DFT results

DFT-PBEsol predicts that L11 NiCu (at 4.5 GPa) has a cell volume per atom of 11 Å^3/atom.
CHGNet 0.3.0 (machine-learned potential) gives ordered AlP0.5As0.5 [P3m1] a cell volume per atom of 22 Å^3/atom.
DFT-r2SCAN predicts that rock-salt zirconium nitride [Fm-3m] has a cell volume per atom of 12 Å^3/atom. In experiments on it, the volume is 11.99 Å³/atom (diffraction).
CHGNet 0.3.0 (machine-learned potential) gives the lithium bismuth sulfide LiBiS2 [P4/mmm] a cell volume per atom of 22 Å^3/atom.
TPSS gives ordered Ta0.25Nb0.75 [Pm-3n] a cell volume per atom of 19 Å^3/atom.
MACE-MPA-0 (machine-learned potential) gives wurtzite AlN [P63mc] a cell volume per atom of 11 Å^3/atom. Experimentally, it has a volume of 10.43 Å³/atom (diffraction).
DFT-PBEsol predicts that the vanadium chromium silicide VCr3Si4 [R3] ((0001) biaxial strain, ε = +0.8%) has a cell volume per atom of 12 Å^3/atom.
PET-OMat-S (machine-learned potential) gives ilmenite sodium antimonate [R-3] a cell volume per atom of 14 Å^3/atom. When NaSbO3 (R-3) is measured, the volume is 12.92 Å³/atom (diffraction).